- CGeSiSn [R3m]: GGA-PBE volume 19 Å³/atom
- fluorite cadmium fluoride [Fm-3m]: GGA-PBEsol volume 13 Å³/atom; vs experiment: volume 13.03 Å³/atom (diffraction)
- Nowotny–Juza lithium zinc arsenide: BLYP volume 19 Å³/atom
- SSe2Te5Zn8 [Pm]: Stillinger-Weber (force field) volume 26 Å³/atom
- TiCrSb2 [P-3m1]: PET-OMat-S (machine-learned potential) volume 21 Å³/atom
- silica [C222_1]: DFT-LDA volume 15 Å³/atom; vs experiment: volume 15.08 Å³/atom (diffraction)
- K4NaCuSb2 [R-3m]: GGA-PBEsol volume 34 Å³/atom
- aragonite-type strontium carbonate: GGA-PBE volume 13 Å³/atom; vs experiment: volume 12.76 Å³/atom (diffraction)
- WRuO4 (tungsten ruthenium oxide) [Cmmm]: PET-OMAD-S (machine-learned potential) volume 11 Å³/atom
- ScIn2Ga3N6 [Cm]: GGA-PBE volume 14 Å³/atom
- Ge2MnTe4 [R3m]: rev-vdW-DF2 volume 27 Å³/atom
- zinc-blende mercury sulfide: GGA-PBE volume 27 Å³/atom; vs experiment: volume 25.05 Å³/atom (diffraction)
- intermetallic NiCu4 [C2/m]: DFT-LDA volume 11 Å³/atom
- Cd3STe2 [P31m]: PET-OMat-S+D3(BJ) (machine-learned potential) volume 31 Å³/atom
- Br3Cs2I3Sn [Fmm2]: GGA-PBE volume 44 Å³/atom
- HfO12Pb4TiZr2 [Amm2]: GGA-PBEsol volume 14 Å³/atom
- intermetallic AuGa [Pnma]: GGA-PBEsol volume 18 Å³/atom; vs experiment: volume 17.14 Å³/atom (diffraction)
- wurtzite cadmium telluride [P6_3mc]: MACE-MPA-0 (machine-learned potential) volume 37 Å³/atom; vs experiment: CdTe (F-43m): volume 34.01 Å³/atom (diffraction)
- GePd2Si [P2_1]: PET-OMat-S (machine-learned potential) volume 16 Å³/atom
- In2PSb [P3m1]: MACE-MPA-0 (machine-learned potential) volume 31 Å³/atom
- C2SiZr [P6_3mc]: GGA-PBE volume 13 Å³/atom
- VMnO3 (vanadium manganese oxide) [R32]: GGA-PBEsol volume 10 Å³/atom
- intermetallic PdAu [P4/nmm]: EAM (force field) volume 16 Å³/atom
- A15 Nb3Sb: MACE-MPA-0 (machine-learned potential) volume 19 Å³/atom; vs experiment: volume 18.24 Å³/atom (diffraction)
- CuPt-ordered InAlP2 [R3m]: GGA-PBE volume 23 Å³/atom
- W3TiSi2C6 [P31m]: MACE-MPA-0 (machine-learned potential) volume 12 Å³/atom
- HfSnO4 (hafnium tin oxide) [Cmmm]: GGA-PBE volume 13 Å³/atom
- Ba3CaCl4F4 [I4mm]: PET-MAD-S 1.6 (machine-learned potential) volume 22 Å³/atom
- LiH [Fm-3m]: r²SCAN+D4 volume 8 Å³/atom; vs experiment: volume 8.45 Å³/atom (diffraction)
- AgP2S6Sc [P-31c]: PET-OMAD-S+D3(BJ) (machine-learned potential) volume 19 Å³/atom; vs experiment: volume 21.28 Å³/atom (diffraction)
- O8Si2TiZr [P1]: PET-OMat-S (machine-learned potential) volume 22 Å³/atom
- titanium tetrafluoride [I4/mmm]: PBE+D3(BJ) volume 13 Å³/atom